When MnZrO₃ (R3̄) (constrained to the MnTiO₃ lattice) is calculated with PBE+U, the calculated energy gap is 2.60 eV.

We ran rev-vdW-DF2 on Zr2TiNbN4 (Pmmm) and found that its calculated energy gap is 0.00 eV.

We ran WC+SOC on TaMoC₂ (P4/mmm) and found that its calculated energy gap is 0.00 eV.

When ZnCdGa₄O₈ (F4̄3m) ((001) plane strained biaxially by -4.5%) is calculated with HSE06@PBE, the calculated energy gap is 3.68 eV.

When GeSiO₄ (Cmmm) (uniaxial strain ∥ [100]: +0.8%) is calculated with GGA-PBEsol, the calculated energy gap is 3.00 eV.

We ran LAK on rutile SnO₂ (P4₂/mnm) ((001) plane strained biaxially by +2.4%) and found that its calculated energy gap is 1.68 eV. As measured, SnO2 (P42/mnm) has a band gap of 3.6 eV (n-type).

When MgZnO₂ (P3m1) (P3m1-ordered, unlike-pair fraction 33%) is calculated with HSE06@PBE, the calculated energy gap is 3.27 eV. When MgZnO2 (alloy, P63mc) is measured, the band gap is 4.5 eV (film).

When GaAl2Bi3 (Imm2) (on the lattice of GaAl2Sb3) is calculated with HSE, the calculated energy gap is 0.34 eV.

We ran GGA-PBE on InAl₂P₂As (I4̄m2) and found that its calculated energy gap is 1.54 eV.

When TiMoNb₃Ru₅ (Pm) (uniaxial strain ∥ [100]: +1%) is calculated with r²SCAN, the calculated energy gap is 0.00 eV.

When HfZrTa₂Se₈ (P2/m) (under biaxial strain of +4.5% in the (001) plane, other dimensions fixed) is calculated with rev-vdW-DF2, the calculated energy gap is 0.00 eV.

When Zr2TiSnS8 (C2/m) (+2.4% biaxial strain in the (100) plane) is calculated with HSE, the calculated energy gap is 0.30 eV.

When zinc-blende BP is calculated with HSE, the calculated energy gap is 1.96 eV. Measurements on it find a band gap of 2.0 eV (300 K).

We ran GGA-PBE on RbKLa₂Se₄ (C2/m) and found that its calculated energy gap is 2.29 eV.

When Ru₄Ge₃Si (R3) ((112̄0) plane strained biaxially by +1%) is calculated with HSE (remark: doubtful: the step to a band edge, which was taken from another method's bands, may not hold here), the calculated energy gap is 0.55 eV.

When anatase TiO₂ (I4₁/amd) is calculated with PBE0, the calculated energy gap is 4.38 eV. In the lab, it shows a band gap of 3.2 eV (anatase).

When Sr₂TiBiO₆ (Fm3̄m) is calculated with RPBE, the calculated energy gap is 0.00 eV.

When cubic AlAs (+4.5% [110]/[001] shear strain) is calculated with GW (G0W0@PBE), the calculated energy gap is 1.81 eV. Measurements on unstrained AlAs (F-43m) find a band gap of 2.2 eV (0 K).

When SnPt3Se8 (C2/m) is calculated with PBE+D3(BJ), the calculated energy gap is 0.00 eV.

We ran GGA-PBE on La₂YLuO₆ (Pm) (uniaxial strain ∥ [010]: -3.6%) and found that its calculated energy gap is 4.06 eV.

When NbSi₂CGe₂ (P3m1) is calculated with GGA-PBE, the calculated energy gap is 0.00 eV.

When a 2D form of Zr₂P₂ClBr is calculated with HSE06@PBE, the calculated energy gap is 0.56 eV.

We ran GGA-PBE on a 2D form of HfSSe and found that its calculated energy gap is 0.83 eV.

We ran PBE0@PBE on InGaAlP₃ (Cm) and found that its calculated energy gap is 2.86 eV.

We ran GGA-PBE on Fe7Pt8Pd (Cmmm) and found that its calculated energy gap is 0.00 eV.

We ran MS2 on a sheet of MoTe2 (-0.5% biaxial strain in its plane) and found that its calculated energy gap is 1.27 eV.

We ran GGA-PBEsol on InAlAs₂ (F4̄3m) and found that its calculated energy gap is 0.58 eV.

When Pb₃HfTi₂O₉ (P4mm) is calculated with HSE, the calculated energy gap is 3.08 eV.

We ran GGA-PBE on Pb₆S₃SeTe₂ (P2/m) (under biaxial strain of +3% in the (001) plane, other dimensions fixed) and found that its calculated energy gap is 0.40 eV.

We ran rVV10 on AlBN₂ (Pmm2) (pressure: 4.5 GPa) and found that its calculated energy gap is 2.69 eV.

We ran rev-vdW-DF2 on AlB₃N₂As₂ (P3m1) (constrained to the AlB₃N₂P₂ lattice) and found that its calculated energy gap is 0.00 eV.

We ran PBEsol0 on rock-salt NaF (Fm3̄m) and found that its calculated energy gap is 9.32 eV. In the lab, it shows a band gap of 11.6 eV (NaCl structure).